First-principles data

formula; symmetry; case; method; remark; result; measured
NbMoN2; P-3m1; +4.5% shear strain between [1-100] and [0001]; LDA (VWN); -; density of states N(E) averaged over approximately EF ± 0.2 eV 0.389 states/eV per atom; -
tetragonal HfNi6Al; No. 123; -; PBE; -; "density 9.535 g/cm3; average distance from each atom to its closest neighbor 2.529 Å; length of lattice vector a 3.680 Å; cell length c 7.170 Å; average Hf-site bond length (12 nearest neighbors) 2.624 Å"; -
Cr2O3; R-3c; +1% biaxial strain in the (0001) plane; LDA; -; calculated energy band gap 1.37 eV; unstrained Cr2O3 (eskolaite, R-3c): band gap = 3.5 eV
monoclinic LaYNb2O8; No. 5; -; PBEsol; -; directional harmonic mean hole mass ⟨1/mh*⟩⁻¹ 1.798 mₑ; -
Cr3FeO6; R3; -; MACE-MPA-0 (machine-learned potential); -; volume 10.3 Å³ per atom; -
cubic TaZn2; No. 227; -0.5% uniaxial strain along [111]; PET-OMat-S (machine-learned potential); -; volume 14.9 Å³ per atom; -
rhombohedral GeGa2Te4; No. 166; -; LDA; -; density of states N(E) averaged over approximately EF ± 0.2 eV 0.394 states/eV per atom; -
Mg2ZnO3; P3m1; P3m1 order with 17% unlike pairs; PBEsol; -; formation energy -2.30 eV per atom; -
trigonal CdZnO2; No. 156; +1% biaxial strain in the (0001) plane; PBE; -; lowest zone-centre optic mode frequency (negative when imaginary) 70.77 cm^-1; -
InGaAl2N4; P3m1; -1% biaxial strain in the (0001) plane; HSEsol; -; calculated minimum vertical band gap 2.225 eV; -
C1b NiMnSb; -; -; PBEsol; -; "length of lattice vector a 5.819 Å; density 7.933 g/cm3; average distance from each atom to its closest neighbor 2.520 Å"; a = 5.92 Å (C1_b half-Heusler), density = 7530 kg/m³ (C1_b half-Heusler)
monoclinic GeSi5N8; No. 6; +0.75% biaxial strain in the (001) plane; GFN1-xTB (tight binding); -; "strain energy per atom 1.292 meV per atom; average in-plane stress (tensile positive) 2.370 GPa"; -
orthorhombic InGaAlP3; No. 44; -; PBEsol; -; directional harmonic mean hole mass ⟨1/mh*⟩⁻¹ 0.231 mₑ; -
Fe3CoB4; Pm; -2.25% biaxial strain in the (001) plane, other dimensions held; PBE; -; "density of states N(E) averaged over approximately EF ± 0.2 eV 0.639 states/eV per atom; spin polarization near the Fermi level -70.79 %; highest spin moment of any atom 1.254 Bohr magnetons; average in-plane stress (tensile positive) -17.35 GPa"; -
trigonal YbCrMnBi2; No. 156; -; PBE; -; volume 26.7 Å³ per atom; -
InAlPSb; Pmm2; -; MACE-MPA-0 (machine-learned potential); -; "Hill-averaged shear modulus GH 25.93 GPa; VRH-averaged elastic modulus E 68.02 GPa; Hill-averaged Poisson ratio 0.311; empirically estimated Vickers hardness 3.916 GPa; longitudinal sound speed in the polycrystalline material 4.626 km s⁻¹; isotropic aggregate VS 2.420 km s⁻¹"; -
cubic Cs4NBr; No. 215; -; revPBE; -; formation energy -0.35 eV per atom; -
tetragonal NaCuSe; No. 129; +1.6% biaxial strain in the (110) plane; PET-MAD-S 1.6+D3(BJ) (machine-learned potential); -; lowest zone-centre optic mode frequency (negative when imaginary) 63.59 cm^-1; -
SnSSe; P21/m; -0.8% biaxial strain in the (100) plane; B3PW91; -; calculated energy band gap 1.67 eV; SnSSe (alloy, P-3m1): band gap = 1.59 eV (nanostructure, diffuse reflectance)
orthorhombic InGa2Al2P5; No. 44; -; SevenNet-l3i5 (machine-learned potential); without LO-TO splitting; maximum zone-center phonon frequency (no LO-TO splitting) 397 cm^-1; -
hexagonal CuAl; No. 187; -2.25% uniaxial strain along [0001]; rVV10; without LO-TO splitting; maximum zone-center phonon frequency (no LO-TO splitting) 325 cm^-1; -
cubic MoSb; No. 221; -; MACE-MPA-0 (machine-learned potential); -; "Hill-averaged shear modulus GH 83.19 GPa; VRH-averaged elastic modulus E 214.6 GPa; c11 312.7 GPa; c12 98.84 GPa; c44 70.29 GPa; Hill-averaged Poisson ratio 0.290"; -
WPtS4; -; ultrathin sheet; HSE06; -; calculated energy band gap 0.00 eV; -
rhombohedral Y2InAl2N5; No. 160; on the lattice of Sc2InAl2N5; B3LYP; -; calculated energy band gap 1.85 eV; -
orthorhombic K5CoO4; No. 31; -; PBE+U; -; "length of lattice vector a 8.279 Å; cell length b 7.065 Å; cell length c 6.848 Å"; -
Sr3Zr2O7; I4/mmm; -; r2SCAN; -; "density 5.141 g/cm3; average distance from each atom to its closest neighbor 2.202 Å; length of lattice vector a 4.141 Å; cell length c 20.99 Å; average Zr-site bond length (6 nearest neighbors) 2.077 Å"; -
orthorhombic Ge3N2O3; No. 36; -; PBEsol; -; average electron effective mass 0.21 mₑ; -
rhombohedral BaAl2HfO6; No. 155; -; MACE-MPA-0+D3(BJ) (machine-learned potential); -; lowest zone-centre optic mode frequency (negative when imaginary) -237.4 cm^-1; -
tetragonal Ba2ZrHfO6; No. 123; -; PBEsol; -; "density 7.363 g/cm3; average distance from each atom to its closest neighbor 2.249 Å; length of lattice vector a 5.889 Å; cell length c 4.164 Å; average Hf-site bond length (6 nearest neighbors) 2.075 Å"; -
trigonal TaNbN2; No. 156; -; revPBE; -; "density of states N(E) averaged over approximately EF ± 0.2 eV 0.255 states/eV per atom; mean Fermi velocity ⟨vF⟩ 3.269 10⁵ m/s"; -
monoclinic In5Sn; No. 12; +0.75% biaxial strain in the (010) plane; PBEsol; -; "distance from indium to the furthest atom in its first coordination sphere 3.464 Å; (010) out-of-plane strain -0.909 %"; -
elemental silver; -; -; vdW-DF-C09; -; c44 58.05 GPa; C44 = 45.3 GPa (single crystal, 298 K)